DFT results

In₂Al₂NP₃ (space group No. 25) (+1.5% [010] uniaxial strain) was studied in DFT-HSE06, where its calculated Eg^dir equals 0.889 eV, its E_strain equals 1.877 meV/atom and its uniaxial stress (+ tensile, − compressive) equals 2.005 GPa. Ga₂AlPAs₂ (space group No. 156) (under biaxial strain of -0.75% in the (0001) plane) was studied in GW (G0W0 from r2SCAN), where its calculated Eg^dir equals 2.283 eV. Within DD-r2SCANH, RbPbTlBr₆ (space group No. 149) is found to have a calculated Eg^dir of 3.578 eV. Na₂Pd₃O₄ (space group No. 71) (+2% [001] uniaxial strain, lateral dimensions fixed) was studied in DFT-r2SCAN, where its calculated Eg^dir equals 0.557 eV. BeLiAgGeS4 (space group I-4) was studied in DFT-HSE06, where its calculated Eg^dir equals 2.435 eV. Within HLE17, Zn₂SeTe (space group No. 156) is found to have a calculated Eg^dir of 1.341 eV. Experiment gives ZnSe0.5Te0.5 (alloy, F-43m) a band gap of 2.12 eV. ScGaN₂ (space group No. 160) was studied in DFT-HSE06, where its calculated Eg^dir equals 3.297 eV. Mg₂Al₃InO₈ (space group No. 8) (at the lattice parameters of Mg₂Al₃GaO₈) was studied in optPBE-vdW, where its calculated Eg^dir equals 3.625 eV. C2H3AgClN (space group P21/m) was studied in GW (G0W0 from r2SCAN), where its calculated Eg^dir equals 5.710 eV. Ga3Al3TeSe2S3 (space group P31m) (-1% biaxial strain in the (0001) plane) was studied in HSE06+D3(BJ), where its calculated Eg^dir equals 2.190 eV, its E_strain equals 1.901 meV/atom and its avg. in-plane stress (+ = tension) equals -1.331 GPa. CaZrPbO₅ (space group No. 2) (-1.2% [100] uniaxial strain) was studied in DFT-PBEsol, where its calculated Eg^dir equals 1.662 eV. Mg3ZnS4 (space group I-42m) was studied in r2SCAN+rVV10, where its calculated Eg^dir equals 3.697 eV. Within vdW-DF2, HfTiSe₄ (space group No. 10) (remark: doubtful: the gap is so narrow that the bands may be crossed or inverted) is found to have a calculated Eg^dir of 0.164 eV. Within DFT-HSE06, NaTlCdS₂ (space group No. 12) is found to have a calculated Eg^dir of 1.922 eV. Within HSEsol, InGa₃N₄ (space group No. 25) (at p = 8 GPa) is found to have a calculated Eg^dir of 2.219 eV. As measured, InGa3N4 (alloy, P63mc) has a band gap of 2.55 eV (film, 105 nm, 295 K, optical transmission). Within r2SCANh, In₄Al₂PSb₅ (space group No. 156) (under biaxial strain of +3% in the (0001) plane) is found to have a calculated Eg^dir of 0.203 eV. Within DSH, CaSc₂ZrO₆ (space group No. 148) is found to have a calculated Eg^dir of 7.923 eV. Within RS-DDH, LuPO₄ (space group No. 125) is found to have a calculated Eg^dir of 7.820 eV. Measurements on LuPO4 (I41/amd) find an optical gap of 8.6 eV (host exciton creation energy). Within mBJ, Sr₂PdTeO₆ (space group No. 12) is found to have a calculated Eg^dir of 2.410 eV. LiO (space group No. 12) (at p = 3 GPa) was studied in DFT-PBEsol, where its calculated Eg^dir equals 2.896 eV. When LiO (P63/mmc) at ambient pressure is measured, the optical gap is 3.0 eV (powder, 295 K, UV/Vis diffuse reflectance). Within DFT-HSE06, MgMoN2 (space group P63/mmc) (-4.5% biaxial strain in the (10-10) plane, other dimensions held) is found to have a calculated Eg^dir of 2.080 eV. LuNa₂GaS₄ (space group No. 82) was studied in DFT-PBEsol, where its calculated Eg^dir equals 3.060 eV. Within SCAN0, ZnSc2SnN4 (space group I-4) (on the lattice of ZnAl2SnN4) is found to have a calculated Eg^dir of 5.335 eV. Within TM, chalcopyrite CuGaSe₂ (space group No. 122) (under biaxial strain of +1.5% in the (110) plane) is found to have a calculated Eg^dir of 0.335 eV. In experiments on unstrained CuGaSe2 (chalcopyrite, I-42d), the band gap is 1.7 eV (direct). CdHgZn₃S₅ (space group No. 44) (at the lattice parameters of CdHgZn₃Se₅) was studied in DD-RSH-CAM, where its calculated Eg^dir equals 2.108 eV. K2SrSnTe4 (space group I-42m) (-1.5% uniaxial strain along [100]) was studied in DFT-HSE06, where its calculated Eg^dir equals 1.698 eV. GeSc₂Te₄ (space group No. 166) was studied in DFT (LDA), where its calculated Eg^dir equals 0.857 eV. Within DFT-PBEsol, chalcopyrite CuGaTe₂ (space group No. 122) (+3% [110] uniaxial strain) is found to have a calculated Eg^dir of 0.282 eV. Experimentally, unstrained CuGaTe2 (chalcopyrite, I-42d) has a band gap of 1.23 eV. Ca2Al2Se5 (space group P-3m1) (+1.5% biaxial strain in the (0001) plane, other dimensions held) was studied in HISS, where its calculated Eg^dir equals 2.045 eV. InAl₂As₃ (space group No. 156) was studied in SCAN0, where its calculated Eg^dir equals 2.458 eV. Within DFT-HSE06, Cs2SrPb2Se4 (space group C2/m) is found to have a calculated Eg^dir of 1.734 eV. Within GW (G0W0 from HSE06), In₅PAs₄ (space group No. 119) is found to have a calculated Eg^dir of 0.489 eV.